Calculated properties

Formula, Space group, System, experimental value, Functional, Result
AlGa7P2Sb6, R3m, -, -, PET-MAD-S 1.6 (machine-learned potential), G_Hill 33.06 GPa; aggregate Young's modulus Y (VRH) 82.53 GPa; elastic stiffness coefficient c11 101.3 GPa; elastic stiffness coefficient c12 33.43 GPa; elastic stiffness coefficient c13 26.26 GPa; elastic stiffness coefficient c33 117.8 GPa
CaCo2Sn2(1 0 0) surface, I4/mmm, 4.2-Å-thick slab, -, MS1, "near-Fermi-level density of states (DOS, window half-width ≈ 0.2 eV) 0.764 states/eV per atom; spin polarisation near the Fermi level -11.52 %; largest local spin magnetic moment μ_spin 1.779 μB"
CoPd, R-3m, -, "CoPd (alloy, Fm-3m): saturation moment per atom = 1.165 μB (magnetic induction)", DFT (PBEsol), net magnetic moment μ 1.03 μ_B/atom
Au4LaY(1 1 0) surface, P4/mmm, 10.6-Å-thick slab, -, r2SCAN+rVV10, electron work function 3.38 eV